Calculations on PdAgO2 in C2/m with HSE06 yield a mean atomic volume of 14 Å³ per atom. Experimentally, TlCl (Pm-3m) has a volume of 29.68 Å³/atom (diffraction). Calculations on cubic TlCl in Fm-3m, no. 225 with TM yield a mean atomic volume of 32 Å³ per atom. With SevenNet-0 (machine-learned potential), we obtain for monoclinic GeSi$_{5}$ in P2$_{1}$/m, no. 11 a mean atomic volume of 21 Å³ per atom. Calculations on W2CoPt in I4/mmm with EAM (force field) yield a mean atomic volume of 15 Å³ per atom. In the lab, Rb2NaMnF6 (I4/mmm) shows a volume of 15.15 Å³/atom (diffraction). With HSE06, we obtain for tetragonal Rb$_{2}$NaMnF$_{6}$ in I4/mmm, no. 139 a mean atomic volume of 15 Å³ per atom. With r2SCAN, we obtain for orthorhombic Al$_{2}$Se$_{2}$Te in Immm, no. 71 a mean atomic volume of 24 Å³ per atom. With PBEsol, we obtain for CaRhP in P213 a mean atomic volume of 19 Å³ per atom. Calculations on trigonal NbWOs$_{6}$ in P-3m1, no. 164 with SG4 yield a mean atomic volume of 15 Å³ per atom. With r2SCAN, we obtain for hexagonal CeGa$_{2}$ in P6/mmm, no. 191 a mean atomic volume of 23 Å³ per atom. Calculations on hexagonal TmPtP in P-6m2, no. 187 with r2SCAN yield a mean atomic volume of 19 Å³ per atom. Calculations on CsKMgCdSb2 in Pmm2 with MACE-MPA-0 (machine-learned potential) yield a mean atomic volume of 36 Å³ per atom. With PET-OMAD-S (machine-learned potential), we obtain for Ag2CdSnS2Se2 in P1 a mean atomic volume of 25 Å³ per atom.